C18H10Cl2 (P-1, No. 2), P = 6 GPa by LDA => theoretical direct band gap 0.806 eV
AlYO2S (P4mm, No. 99), biaxial ε_∥ = -2.4%, (001) plane by PBEsol => theoretical direct band gap 3.353 eV
C4H5N3O2 (P1, No. 1), P = 3 GPa by rVV10 (remark: doubtful: it relaxed to a cell whose proportions differ from the given one's by over 8%) => theoretical direct band gap 1.724 eV
Zr2LaNaO6 (R3, No. 146), with the lattice vectors of NaLaTi2O6 by r2SCAN => theoretical direct band gap 4.832 eV
C2F6Hg2O6S2 (P-1, No. 2), P = 6 GPa by DD-RSH-CAM => theoretical direct band gap 6.298 eV
PbB2SnO6 (R-3, No. 148) by HSEsol => theoretical direct band gap 5.391 eV, direction-averaged hole mass m_h (harmonic mean) 1.776 m0
PtSCl2 (P-1, No. 2), +2.4% biaxial (100) strain at constant perpendicular cell length by DD-RSH-CAM => theoretical direct band gap 3.721 eV
C4H6N2S2Sn (Pmmn, No. 59), P = 2 GPa by revM11 => theoretical direct band gap 10.29 eV
BaTiAs2O8 (P-3), +4.5% biaxial strain in the (0001) plane, other dimensions held by r2SCAN+rVV10 => theoretical direct band gap 3.125 eV
barium borate (R3c, No. 161), uniaxial strain ε = -1% along [0001] by HSE06 => theoretical direct band gap 6.723 eV
Zn2BeSeTe2 (P3m1, No. 156) by WC => theoretical direct band gap 0.817 eV
RbLiZrF6 (P312) by HSE06 => theoretical direct band gap 9.419 eV
ordered MgS0.5Se0.25Te0.25 (P3m1, No. 156) by LDA => theoretical direct band gap 1.377 eV
C10H12N2 (Cc, No. 9), P = 2 GPa by SCAN+rVV10 (remark: doubtful: the cell isn't fully relaxed) => theoretical direct band gap 3.018 eV
beta-KrF2 (P42/mnm) by r2SCAN+D3(BJ) => theoretical direct band gap 3.594 eV
C28H10F8S4 (P21/c, No. 14) by r2SCAN+D3(BJ)+SOC => theoretical direct band gap 1.860 eV
ZrCu2Sr2Se5 (C2/m, No. 12), uniaxial strain ε = -1.5% along [010] by HSE06 => theoretical direct band gap 0.804 eV
MoV2O8 (Cmm2, No. 35), uniaxial strain ε = +1.5% along [100] by GW (G₀W₀@r2SCAN) => theoretical direct band gap 2.425 eV
xenon (P63/mmc, No. 194) by DD-RSH-CAM => theoretical direct band gap 10.31 eV; vs measured: Xe (Fm-3m): band gap = 9.3 eV (exciton series limit in absorption and reflection)
NbVO5 (P4/nmm), -1% uniaxial strain along [001] by GW (G₀W₀@r2SCAN) => theoretical direct band gap 3.194 eV
CaSr2Br6 (C2/m, No. 12), uniaxial strain ε = -1.5% along [001] by GLLB-SC => theoretical direct band gap 7.676 eV
LiNCO (Pm, No. 6) by evGW0@r2SCAN => theoretical direct band gap 7.976 eV, optical transition energy (median) 10.72 eV
indium(II) sulfide (Pnnm, No. 58), uniaxial strain ε = +3% along [100] by DD-RSH-CAM => theoretical direct band gap 2.813 eV; vs measured: unstrained InS (orthorhombic, Pnnm): smallest direct gap = 2.58 eV (single crystal, 10 K, optical absorption)
C10H14MgN4O8 (P-1), -0.75% biaxial strain in the (001) plane by HSE06+D3 => theoretical direct band gap 4.818 eV